Compound, Symmetry, System, experiment, Method, Remark, Result
CuPt-ordered In0.5Ga0.5P, R3m, (0001)-plane biaxial strain: +1%, -, GFN1-xTB (tight binding), -, energy difference ΔE with respect to the unstrained lattice 2.054 meV/atom; half-trace of the in-plane stress tensor (compression negative) 1.328 GPa
Ru2Co3Cu5, P-6m2, (10-10)-plane biaxial strain: +2%, -, PBE, -, computed bandgap 0.00 eV
Ti2PdAg, Pmm2, -, -, MACE-MPA-0 (machine-learned potential), -, enthalpy of formation -0.21 eV atom⁻¹
pyrophanite (manganese titanate), R-3, -, -, PBEsol, not the ground state, average electron effective mass 1.82 m₀
ScIn2AlN4, P3m1, -, -, PBEsol, -, C13 107.5 GPa; C33 225.6 GPa; C44 52.66 GPa; Poisson's ratio from the Hill-averaged bulk and shear moduli 0.332; longitudinal acoustic velocity (polycrystalline average) 6.506 km/s; aggregate shear-wave velocity VS 3.262 km/s
ordered WSe1.5Te0.5, -, "two-dimensional crystal, +0.75% in-plane uniaxial strain perpendicular to the shortest lattice vector", -, PBE, "doubtful: the k-points may have missed a band edge, or a crossing of bands", average electron effective mass 0.39 m₀
HfRu2IrO8, C2/m, uniaxially strained by +1.2% along [100], -, MACE-MPA-0 (machine-learned potential), -, energy difference ΔE with respect to the unstrained lattice 0.435 meV/atom; uniaxial stress (tension positive) 1.092 GPa
germanium dioxide, C222_1, "+2% (001) biaxial strain, out-of-plane dimension fixed", -, PBE, doubtful, hole eff. mass (directional harmonic avg.) 3.679 m₀
HfNbTi2Si4, Pmmm, -, -, PBEsol, -, maximum first-shell Hf–neighbour separation r_max 2.915 Å
rock-salt cesium chloride, Fm-3m, -, volume = 43.24 Å³/atom (diffraction), LDA, -, volume per atom 38.8 A^3/atom
ordered Sc2Se1.5Te1.5, Pm, -, -, PBE+D3(BJ), -, volume per atom 23.0 A^3/atom
NbMoSe4, P-6m2, (0001)-plane biaxial strain: +0.75%, -, rev-vdW-DF2, -, DOS within ~0.2 eV of EF 0.479 states/eV per atom; energy difference ΔE with respect to the unstrained lattice 1.225 meV/atom; half-trace of the in-plane stress tensor (compression negative) 1.435 GPa
Pb3NP, Pm-3m, -, -, MACE-MPA-0 (machine-learned potential), -, volume per atom 24.4 A^3/atom
wurtzite GaN, P63mc, -1.5% biaxial strain in the (0001) plane, -, PBEsol, -, energy difference ΔE with respect to the unstrained lattice 7.179 meV/atom; half-trace of the in-plane stress tensor (compression negative) -6.803 GPa
stannite-type CuZn2GaS4, -, -, -, PBEsol, -, average electron effective mass 0.15 m₀
GaAlO3, R-3, -, "GaAlO3 (alloy, R-3c): band gap = 6.45 eV (film, XPS energy-loss onset)", r2SCAN, -, computed bandgap 4.49 eV
MnCoB4, Pmm2, (001)-plane biaxial strain: -1.2%, -, CHGNet 0.3.0 (machine-learned potential), -, volume per atom 7.7 A^3/atom
GeSi2, I-4m2, "+2% uniaxial deformation along [001], cell otherwise fixed", -, Tersoff (force field), without LO-TO splitting, ω_max(Γ) 500 1/cm
ScYN2, P4/mmm, fixed ScInN2 cell, -, PBEsol, -, B0 251 GPa
MgZnBi4O12, Pm, -1.6% biaxial strain in the (001) plane, -, PBEsol, -, a-axis lattice constant 5.259 Å; lattice parameter b 7.728 Å; unit cell dimension c 5.783 Å; crystallographic density Dx 7.897 g/cm^3; mean nearest-neighbour distance 2.077 Å; shortest Bi–neighbor distance in the first coordination shell 2.076 Å
NaAgH2S2, Pccm, -, -, PET-OMat-S (machine-learned potential), without LO-TO splitting, ω_max(Γ) 2612 1/cm
BaSnZr2O6, P4/mmm, -, -, GLLB-SC, -, average electron effective mass 0.81 m₀
LiBiO2, P-6m2, -, LiBiO2 (Ibam): volume = 14.51 Å³/atom (diffraction), SevenNet-0+D3(BJ) (machine-learned potential), -, volume per atom 15.5 A^3/atom
Al3P2As, Imm2, uniaxially strained by +1% along [001], -, HSE06@PBE, -, computed bandgap 2.11 eV